{"compound": "sinoite (Si₂ON₂)", "method": "LAK", "B_0 [GPa]": 159}
{"compound": "wurtzite-stannite CdCu₂SiS₄", "method": "vdW-DF3-opt2", "cell length a [Å]": 7.612, "b lattice parameter [Å]": 6.442, "unit-cell parameter c [Å]": 6.251, "experiment": "a = 7.609, b = 6.481, c = 6.249 Å (single crystal, 296 K, single-crystal XRD, on the paper's own axes)"}
{"compound": "GdFeO3-type TiYO₃", "method": "SCAN", "remark": "without LO-TO splitting", "highest Γ-point phonon frequency [1/cm]": 617, "experiment": "highest zone-centre phonon 650 cm⁻¹ (single crystal, 80 K, polarized Raman scattering)"}
{"compound": "K2B4O7", "space_group": "P-1", "method": "revPBE+D3", "calculated E_g^dir [eV]": 5.24}
{"compound": "Al₂CuO₄", "space_group": "#227", "method": "revTPSS", "calculated E_g [eV]": 0.00}
{"compound": "cubic NbC", "method": "vdW-DF-cx", "B_0 [GPa]": 316, "experiment": "bulk modulus 296 GPa"}
{"compound": "NaCl-type NdN", "method": "PBEsol", "cell length a [Å]": 5.107, "experiment": "a = 5.151 Å (NaCl type)"}
{"compound": "chalcopyrite GaAgSe₂", "space_group": "#122", "method": "RPBE", "B_0 [GPa]": 43, "experiment": "bulk modulus 59.8 GPa (chalcopyrite)"}
{"compound": "bixbyite In₂O₃", "method": "BEEF-vdW", "elastic stiffness coefficient c33 [GPa]": 215, "elastic stiffness coefficient c44 [GPa]": 54.9, "elastic stiffness coefficient c66 [GPa]": 54.9}
{"compound": "Li₂SO₄·H₂O", "space_group": "#4", "method": "SCAN", "ΔH_f [eV/atom]": -1.78, "experiment": "formation enthalpy -414.8 kcal/mol for Li2SO4(H2O) (298 K)"}
{"compound": "Co2MnGe", "space_group": "Fm-3m", "method": "HSE06+D3", "spin moment of cobalt [μ_B]": 1.13, "spin moment of manganese [μ_B]": 3.50, "experiment": "ordered moment 0.75 μB (for Co, spin moment, neutron scattering), ordered moment 3.61 μB (for Mn, spin moment, neutron scattering)"}
{"compound": "hcp Ho", "method": "r²SCAN", "remark": "4f moments left out", "spin moment of holmium [μ_B]": 0.34, "experiment": "ordered moment 10 μB (hcp, for Ho, approximate)"}